DFT results

* hexagonal LuInO$_{3}$ (P6$_{3}$cm, No. 185): HSE06 hybrid DFT smallest HSE06 direct gap between the first and second conduction bands near the band edge (up to 5 eV) 1.05 eV
* rhombohedral Ti$_{2}$VMo$_{2}$ (R$\bar{3}$m, No. 166): r2SCAN meta-GGA (remark: the magnetic order is undecided) magnetic moment 0.12 μB per atom
* trigonal Ti$_{2}$In$_{2}$N (P$\bar{3}$m1, No. 164): r2SCAN+rVV10 magnetic moment 0.00 μB per atom
* trigonal Ba$_{3}$Si$_{6}$O$_{12}$N$_{2}$ (P$\bar{3}$, No. 147): r2SCAN meta-GGA bulk modulus B 78 GPa
* orthorhombic Hf$_{4}$AlN$_{2}$ (Cmcm, No. 63): r2SCAN meta-GGA ⟨γ⟩_Wulff 1.95 J m-2, percentage of total facet area from the dominant form in the equilibrium morphology 39.2 %, flatness of the Wulff polyhedron 1, particle elongation (Gibbs–Wulff construction) 1.07, particle sphericity from the Wulff construction 0.92, formation energy E$_{f}$ of 5 nm NPs -0.989 eV/atom
* NbSbO4 (Pbcn): r2SCAN meta-GGA magnetic moment 0.00 μB per atom
* tetragonal NdGaSb$_{2}$ (I$\bar{4}$2d, No. 122): r2SCAN+rVV10 bulk modulus B 68 GPa
* Y2CoC (Cmcm), face: (0 1 0), rich: C: r2SCAN meta-GGA surface energy of the most stable (010) termination in the C-rich limit 0.63 J m-2, work function of the energetically preferred (010) termination in the carbon-rich limit 2.78 eV
* C15 YNi$_{2}$: r2SCAN meta-GGA V/N 15.1 A^3/atom [experiment: volume = 15.43 Å³/atom (diffraction)]
* CdGa4Sb4S (Cm), (11-4) surface: HSE06, as a correction to r2SCAN+rVV10 ionization energy I from DFT-HSE06 4.90 eV, depth of the HSE06 conduction band edge below the vacuum level at the most stable surface 3.80 eV
* tetragonal silica (I$\bar{4}$2d, No. 122): r2SCAN meta-GGA V/N 14.9 A^3/atom [experiment: SiO2 (P3221): volume = 12.56 Å³/atom (diffraction)]
* RaPtSi3 (I4mm): r2SCAN meta-GGA volumetric mass density 8.08 g/cm³, energy relative to the most stable decomposition products 64 meV per atom, crystal binding energy relative to isolated atoms 4.74 eV/atom, density of states at the Fermi level 0.36 per eV per atom
* orthorhombic ordered W$_{0.5}$Mo$_{0.5}$O$_{3}$ (Amm2, No. 38), Ta$_{\mathrm{Mo}}$ center: the study of a defect (r2SCAN, against HSE06's band edges) defect formation energy at mid-gap under the most favorable growth conditions 1.49 eV
* monoclinic Mn$_{2}$VO$_{5}$ (C2/c, No. 15): HSE06 hybrid DFT magnetic moment 0.12 μB per atom
* orthorhombic Pr$_{3}$Pd$_{4}$Ge$_{4}$(0 1 5) (Immm, No. 71): r2SCAN meta-GGA γ$_{surf}$ 1.12 J m-2
* chalcopyrite magnesium silicon arsenide: r2SCAN+rVV10 volumetric mass density 3.63 g/cm³, energy relative to the most stable decomposition products -22 meV per atom, crystal binding energy relative to isolated atoms 3.60 eV/atom
* monoclinic gallium(III) selenide (P2$_{1}$/m, No. 11): r2SCAN+D4 V/N 26.9 A^3/atom [experiment: Ga2Se3 (Cc): volume = 24.56 Å³/atom (diffraction)]
* Mg2Pt3In (Cmmm): r2SCAN+rVV10 shear modulus G 73 GPa, elastic modulus (E) 191 GPa
* V6O13 (C2/m): r2SCAN+U+rVV10 E$_{form}$ -2.39 eV/atom [experiment: formation enthalpy = -1062 kcal/mol (298 K)]
* tetragonal magnesium orthotitanate: r2SCANh V/N 10.6 A^3/atom
* rhombohedral thorium nitride fluoride (R$\bar{3}$m, No. 166): optB86b-vdW V/N 15.7 A^3/atom
* zinc-blende BeS (F-43m): a fit to the RPA's screening (on r2SCAN's bands) range-separation parameter of the model dielectric function 1.33 Å⁻¹
* trigonal AgAsTeO$_{6}$ (P$\bar{3}$1c, No. 163): r2SCAN, with faces that a learned potential relaxed and DFT didn't formation energy of a 5 nm nanoparticle from MLIP-relaxed slabs (no DFT relaxation) -0.907 eV/atom
* Na3GdI2Br4 (C2): r2SCAN+U ΔSCF, scaled to measurement est. first 4f-to-5d transition energy of Ce(III) in absorption 3.39 eV
* schafarzikite-type NiSb$_{2}$O$_{4}$: r2SCAN meta-GGA bulk modulus B 66 GPa
* orthorhombic Sc$_{3}$Sb$_{2}$Se (Immm, No. 71): r2SCAN+rVV10 particle elongation (Gibbs–Wulff construction) 1.01, flatness of the Wulff polyhedron 1.006, ⟨γ⟩_Wulff 0.69 J m-2, formation energy E$_{f}$ of 5 nm NPs -1.216 eV/atom, particle sphericity from the Wulff construction 0.81
* tetragonal Sr$_{5}$Sn$_{3}$(1 1 2) (I4/mcm, No. 140): RPBE adsorption energy of atomic hydrogen at the GGA-RPBE level -0.59 eV, adsorption energy of atomic sulfur at the GGA-RPBE level -2.73 eV, RPBE adsorption energy difference E$_{ads}$(H) − E$_{ads}$(S) 2.15 eV
* HfNiSi (Pnma): r2SCAN meta-GGA average energy of a set of vacancies 2.50 eV
* ZnTe (F-43m): r2SCAN+rVV10 volumetric mass density 5.70 g/cm³, energy relative to the most stable decomposition products -363 meV per atom, crystal binding energy relative to isolated atoms 2.63 eV/atom [experiment: density = 5.636 g/cm³ (300 K), cohesive energy = 109 kcal/mol]
* orthorhombic Ta$_{5}$Ru$_{6}$Rh (Immm, No. 71): r2SCAN meta-GGA E$_{form}$ -0.41 eV/atom
* Mo2Ni6P3 (Pmmn), (031) surface, no spin: r2SCAN meta-GGA work function φ 4.53 eV
* orthorhombic calcium manganite(1 2 1) (Pnma, No. 62): r2SCAN+U ionization potential 6.64 eV